{"compound": "GaInLi2Se4", "space_group": "#82", "method": "r2SCAN", "lowest optical phonon at the zone centre (negative if imaginary) [cm⁻¹]": 69.70, "mean electronic relative permittivity": 5.338, "long-wavelength refractive index (mean over directions)": 2.311, "birefringence (extraordinary less ordinary index)": 0.082}
{"compound": "diruthenium trisilicide", "space_group": "#139", "system": "constrained to the Ru2Al3 lattice", "method": "PBEsol", "lowest optical phonon at the zone centre (negative if imaginary) [cm⁻¹]": 67.09}
{"compound": "KBrF2", "space_group": "#194", "method": "PET-MAD-S 1.6 (machine-learned potential)", "lowest optical phonon at the zone centre (negative if imaginary) [cm⁻¹]": -27.89}
{"compound": "Al2In2Sc3N7", "space_group": "#166", "method": "r2SCAN", "lowest optical phonon at the zone centre (negative if imaginary) [cm⁻¹]": 76.07}
{"compound": "IrCdKH6", "space_group": "#216", "method": "PET-MAD-S 1.6 (machine-learned potential)", "lowest optical phonon at the zone centre (negative if imaginary) [cm⁻¹]": -31.17}
{"compound": "CrNi2", "space_group": "P63/mmc", "method": "HSE06", "remark": "doubtful: the cell isn't fully relaxed", "lowest optical phonon at the zone centre (negative if imaginary) [cm⁻¹]": -104.2}
{"compound": "α-PbO2-type GeO2", "space_group": "Pbcn", "system": "+0.75% biaxial strain in the (001) plane", "lab value": "unstrained GeO2 (P42/mnm): electronic permittivity = 4.1 (in the basal plane); unstrained GeO2 (hexagonal, P3121): refractive index = 1.71", "method": "r2SCAN", "lowest optical phonon at the zone centre (negative if imaginary) [cm⁻¹]": 195.5, "mean electronic relative permittivity": 4.140, "long-wavelength refractive index (mean over directions)": 2.035}
{"compound": "BiLaBa2O6", "space_group": "#12", "system": "uniaxial strain ε = -3% along [010]", "method": "HSE12", "lowest optical phonon at the zone centre (negative if imaginary) [cm⁻¹]": 32.66}
{"compound": "InRh2Sc", "space_group": "#225", "method": "LDA", "lowest optical phonon at the zone centre (negative if imaginary) [cm⁻¹]": 171.2}
{"compound": "Co2NiSiGe", "space_group": "#187", "method": "PBEsol", "lowest optical phonon at the zone centre (negative if imaginary) [cm⁻¹]": 92.99, "resistivity from phonons at 300 K (in the basal plane) [μΩ cm]": 12.81, "resistivity from phonons at 300 K (along c) [μΩ cm]": 24.10, "electron-phonon coupling constant λ": 0.211, "electrons' mean free path at 300 K [nm]": 7.738}
{"compound": "ordered Cd0.6Hg0.4S", "space_group": "#160", "method": "PBEsol", "lowest optical phonon at the zone centre (negative if imaginary) [cm⁻¹]": 21.88}
{"compound": "AlGa4Ni6Si", "space_group": "#139", "method": "MACE-MPA-0 (machine-learned potential)", "lowest optical phonon at the zone centre (negative if imaginary) [cm⁻¹]": 90.57}
{"compound": "AlCuPtRu", "space_group": "#216", "method": "PBEsol", "lowest optical phonon at the zone centre (negative if imaginary) [cm⁻¹]": 158.4, "electron-phonon coupling constant λ": 0.312, "electrons' mean free path at 300 K [nm]": 5.777}
{"compound": "K3O4F", "space_group": "#139", "method": "r2SCAN", "lowest optical phonon at the zone centre (negative if imaginary) [cm⁻¹]": 44.30}
{"compound": "Zn2Ni3CoSc6", "space_group": "#107", "system": "-0.8% (001) biaxial strain", "method": "MACE-MPA-0 (machine-learned potential)", "lowest optical phonon at the zone centre (negative if imaginary) [cm⁻¹]": 73.77}
{"compound": "BaSrZrS4", "space_group": "P21/m", "method": "MACE-MPA-0 (machine-learned potential)", "lowest optical phonon at the zone centre (negative if imaginary) [cm⁻¹]": -69.17}
{"compound": "GaZrHf", "space_group": "#194", "method": "PBEsol", "lowest optical phonon at the zone centre (negative if imaginary) [cm⁻¹]": 73.80, "resistivity from phonons at 300 K (in the basal plane) [μΩ cm]": 73.07, "resistivity from phonons at 300 K (along c) [μΩ cm]": 29.83, "electron-phonon coupling constant λ": 0.760, "electrons' mean free path at 300 K [nm]": 2.279}
{"compound": "GaZn2Ag", "space_group": "#160", "system": "applied [1-100]–[11-20] shear of +1.12%", "method": "r2SCAN", "lowest optical phonon at the zone centre (negative if imaginary) [cm⁻¹]": 55.11}
{"compound": "FeTiO3", "space_group": "#38", "method": "HISS", "lowest optical phonon at the zone centre (negative if imaginary) [cm⁻¹]": 79.25}
{"compound": "Sr6AuN", "space_group": "C2/m", "method": "PBEsol", "lowest optical phonon at the zone centre (negative if imaginary) [cm⁻¹]": 50.46}
{"compound": "PtSn2S6", "space_group": "#12", "method": "rVV10", "lowest optical phonon at the zone centre (negative if imaginary) [cm⁻¹]": 63.41}
{"compound": "InGaAsSb", "space_group": "Pmm2", "system": "-4.5% uniaxial strain along [100]", "method": "PBEsol", "lowest optical phonon at the zone centre (negative if imaginary) [cm⁻¹]": 27.76}
{"compound": "AuPdSrSi2", "space_group": "#119", "system": "+2.4% strain along [110], no Poisson relaxation", "method": "HSE06", "lowest optical phonon at the zone centre (negative if imaginary) [cm⁻¹]": 48.02}
{"compound": "ordered In0.2Ga0.8P", "space_group": "#119", "system": "constrained to the InGa4As5 lattice", "method": "PET-OMat-S+D3(BJ) (machine-learned potential)", "lowest optical phonon at the zone centre (negative if imaginary) [cm⁻¹]": 63.08}
{"compound": "Al2Sr3As4", "space_group": "#12", "method": "PET-OMAD-S (machine-learned potential)", "lowest optical phonon at the zone centre (negative if imaginary) [cm⁻¹]": 57.52}
{"compound": "CoW2", "space_group": "#65", "method": "PBEsol", "lowest optical phonon at the zone centre (negative if imaginary) [cm⁻¹]": 96.12}
{"compound": "TiAs2S6", "space_group": "#146", "system": "+0.75% (0001) biaxial strain", "method": "PET-OMAD-S+D3(BJ) (machine-learned potential)", "lowest optical phonon at the zone centre (negative if imaginary) [cm⁻¹]": 71.94}
{"compound": "La3P2Te", "space_group": "#71", "method": "WC", "lowest optical phonon at the zone centre (negative if imaginary) [cm⁻¹]": 68.32}
{"compound": "SnTi4N2O", "space_group": "#187", "method": "PET-OMat-S (machine-learned potential)", "lowest optical phonon at the zone centre (negative if imaginary) [cm⁻¹]": 93.63}
{"compound": "GaPt2Mg4Si", "space_group": "#187", "method": "PET-OMAD-S (machine-learned potential)", "lowest optical phonon at the zone centre (negative if imaginary) [cm⁻¹]": 69.27}
{"compound": "RbBe2F5", "space_group": "C2", "system": "+4.5% shear strain between [001] and [010]", "lab value": "unstrained RbBe2F5 (phase not stated): refractive index = 1.332 (mean index)", "method": "r2SCAN", "lowest optical phonon at the zone centre (negative if imaginary) [cm⁻¹]": 52.75, "mean electronic relative permittivity": 1.841, "long-wavelength refractive index (mean over directions)": 1.357}
{"compound": "ordered Si0.5Ge0.5", "space_group": "#166", "method": "r2SCAN", "lowest optical phonon at the zone centre (negative if imaginary) [cm⁻¹]": 92.11, "mean lattice thermal conductivity at 300 K [W/(m K)]": 65.05, "lattice thermal conductivity across the c axis at 300 K [W/(m K)]": 70.14, "lattice thermal conductivity along the c axis at 300 K [W/(m K)]": 54.85, "mean lattice thermal conductivity at 300 K with a single isotope of each element [W/(m K)]": 74.66}